{"compound": "ordered InSb₀.₅P₀.₅", "space_group": "P-4m2, No. 115", "method": "HSE06", "remark": "doubtful: it includes the strain energy of another functional's geometry", "alloy formation enthalpy from the F-43m parent compounds InP and InSb [meV per atom]": 54.28}
{"compound": "zinc germanium nitride (ZnGeN₂)", "space_group": "R-3m, No. 166", "system": "-1.2% (0001) biaxial strain", "method": "GGA-PBE", "cell volume per atom [Å3/atom]": 10, "experiment": "unstrained ZnGeN2 (Pna21): volume 11.40 Å³/atom (diffraction)"}
{"compound": "potassium dichloroiodate (KICl₂)", "space_group": "R-3m, No. 166", "method": "PET-OMat-S (machine-learned potential)", "cell volume per atom [Å3/atom]": 35, "experiment": "KICl2 (P21/c): volume 33.47 Å³/atom (diffraction)"}
{"compound": "NiB", "space_group": "Cmcm", "method": "revPBE", "DOS near EF (about ±0.2 eV) [states/eV per atom]": 0.288, "mean carrier speed at the Fermi energy [10⁵ m/s]": 4.710}
{"compound": "TaMoC2", "space_group": "P-3m1", "system": "on the lattice of TaNbC2", "method": "LDA", "remark": "without LO-TO splitting", "top zone-centre optical mode [cm⁻¹]": 637}
{"compound": "palladium zinc fluoride PdZnF₆", "space_group": "R-3, No. 148", "method": "GGA-PBEsol", "remark": "without LO-TO splitting", "top zone-centre optical mode [cm⁻¹]": 576}
{"compound": "nickel chloride NiCl", "space_group": "Fm-3m, No. 225", "method": "GGA-PBEsol", "ρ_calc [g/cm^3]": 5.475, "mean nearest-neighbor separation [Å]": 2.426, "length of lattice vector a [Å]": 4.852, "avg. NN distance at the Cl site (6 neighbors) [Å]": 2.426}
{"compound": "sodium azide (NaN₃)", "space_group": "R-3m, No. 166", "system": "pressure: 3 GPa", "method": "GGA-PBEsol", "frequency of the lowest Γ-point optical mode (negative values denote imaginary frequencies) [cm⁻¹]": 138.1}
{"compound": "cubic tantalum carbide", "system": "pressure: 8 GPa", "method": "GGA-PBE", "DOS near EF (about ±0.2 eV) [states/eV per atom]": 0.307, "mean carrier speed at the Fermi energy [10⁵ m/s]": 9.856}
{"compound": "Al4PSb3", "space_group": "R3m", "method": "GGA-PBEsol", "ρ_calc [g/cm^3]": 3.880, "mean nearest-neighbor separation [Å]": 2.552, "length of lattice vector a [Å]": 4.237, "lattice constant c [Å]": 41.64, "avg. NN distance at the Sb site (4 neighbors) [Å]": 2.637}
{"compound": "rocksalt barium sulfide", "method": "r²SCAN", "cell volume per atom [Å3/atom]": 33, "experiment": "volume 32.58 Å³/atom (diffraction)"}
{"compound": "TiTaAg₂ intermetallic", "space_group": "P-6m2, No. 187", "method": "EAM (force field)", "frequency of the lowest Γ-point optical mode (negative values denote imaginary frequencies) [cm⁻¹]": 32.11}